{"compound": "Sr3Co(CN)3", "space_group": "P63/m, no. 176", "method": "hybrid DFT (HSE06)", "calculated lowest direct bandgap [eV]": 2.03, "calculated SOC-corrected band gap [eV]": 1.68}
{"compound": "AgInSiSe4", "space_group": "I-4", "method": "hybrid DFT (HSE06)", "calculated lowest direct bandgap [eV]": 2.26}
{"compound": "chalcopyrite AgAlS2", "method": "hybrid DFT (HSE06)", "calculated lowest direct bandgap [eV]": 3.16, "calculated SOC-corrected band gap [eV]": 3.13, "density [g/cc]": 3.86, "E_compound − E_competing phases [meV/atom]": -93, "experiment": "band gap 3.13 eV (chalcopyrite), band gap 3.13 eV (single crystal, room-temperature gap), density 3.94 g/cm³ (chalcopyrite)"}
{"compound": "HgS2", "space_group": "Pbca", "system": "no spin", "method": "hybrid DFT (HSE06)", "calculated lowest direct bandgap [eV]": 2.01, "density [g/cc]": 5.68}
{"compound": "Ba2ZnGe2O7", "space_group": "P-421m, no. 113", "method": "hybrid DFT (HSE06)", "calculated lowest direct bandgap [eV]": 5.16}
{"compound": "dolomite-type MgSn(BO3)2", "method": "hybrid DFT (HSE06)", "calculated lowest direct bandgap [eV]": 6.00, "density [g/cc]": 4.51, "E_compound − E_competing phases [meV/atom]": -6}
{"compound": "Sb2O3", "space_group": "Fd-3m", "method": "hybrid DFT (HSE06)", "calculated lowest direct bandgap [eV]": 4.51, "experiment": "Sb2O3 (Pccn): optical gap 3.32 eV (taking the transition as direct, at an unstated temperature, by diffuse reflectance, on a powder)"}
{"compound": "NaAl(CO3)(OH)2", "space_group": "Imma, no. 74", "method": "hybrid DFT (HSE06)", "calculated lowest direct bandgap [eV]": 7.26}
{"compound": "InAsTe3", "space_group": "Cmc21", "method": "hybrid DFT (HSE06)", "calculated lowest direct bandgap [eV]": 1.09}
{"compound": "ordered Mg0.2Cd0.8Te", "space_group": "I-4m2, no. 119", "method": "hybrid DFT (HSE06)", "calculated lowest direct bandgap [eV]": 1.85, "calculated SOC-corrected band gap [eV]": 1.56}
{"compound": "tetragonal Y2Ge2O7", "method": "hybrid DFT (HSE06)", "calculated lowest direct bandgap [eV]": 5.83}
{"compound": "HgCd2Se2S", "space_group": "Cmc21", "method": "hybrid DFT (HSE06)", "calculated lowest direct bandgap [eV]": 1.20}
{"compound": "trigonal Na3InCl6", "method": "hybrid DFT (HSE06)", "calculated lowest direct bandgap [eV]": 5.40, "calculated SOC-corrected band gap [eV]": 5.35, "density [g/cc]": 2.51, "E_compound − E_competing phases [meV/atom]": -17}
{"compound": "AgBi2F12", "space_group": "P-1, no. 2", "method": "hybrid DFT (HSE06)", "calculated lowest direct bandgap [eV]": 2.94}
{"compound": "Sr12Ga14O33", "space_group": "I-4", "method": "hybrid DFT (HSE06)", "calculated lowest direct bandgap [eV]": 2.39, "calculated SOC-corrected band gap [eV]": 2.38}
{"compound": "BiScS3", "space_group": "R3c, no. 161", "method": "hybrid DFT (HSE06)", "calculated lowest direct bandgap [eV]": 2.46, "calculated SOC-corrected band gap [eV]": 1.63}
{"compound": "CaGa(HAsO4)(AsO4)·2H2O", "space_group": "P21, no. 4", "method": "hybrid DFT (HSE06)", "calculated lowest direct bandgap [eV]": 5.34}
{"compound": "BaY2O4", "space_group": "Pnma, no. 62", "method": "hybrid DFT (HSE06)", "calculated lowest direct bandgap [eV]": 4.84}
{"compound": "NbSiO4", "space_group": "I41/amd, no. 141", "method": "hybrid DFT (HSE06)", "calculated lowest direct bandgap [eV]": 2.58, "calculated SOC-corrected band gap [eV]": 2.20}
{"compound": "Ca3Ga2N4", "space_group": "C2/c, no. 15", "method": "DFT (r2SCAN)", "calculated lowest direct bandgap [eV]": 2.56}
{"compound": "Ba6ZrO8", "space_group": "Fm-3m", "method": "hybrid DFT (HSE06)", "calculated lowest direct bandgap [eV]": 4.00, "calculated SOC-corrected band gap [eV]": 3.92, "density [g/cc]": 5.58, "E_compound − E_competing phases [meV/atom]": 44}
{"compound": "KGd(CO3)2", "space_group": "C2/c, no. 15", "method": "hybrid DFT (HSE06)", "calculated lowest direct bandgap [eV]": 6.21, "calculated SOC-corrected band gap [eV]": 6.09}
{"compound": "CdSiAsP", "space_group": "Cc", "method": "hybrid DFT (HSE06)", "calculated lowest direct bandgap [eV]": 1.83, "calculated SOC-corrected band gap [eV]": 1.81, "density [g/cc]": 4.54, "E_compound − E_competing phases [meV/atom]": 3}
{"compound": "In4Te3", "space_group": "Pnnm, no. 58", "method": "hybrid DFT (HSE06)", "calculated lowest direct bandgap [eV]": 0.48, "calculated SOC-corrected band gap [eV]": 0.44, "experiment": "band gap 0.48 eV (In4Se3 type, orthorhombic, direct)"}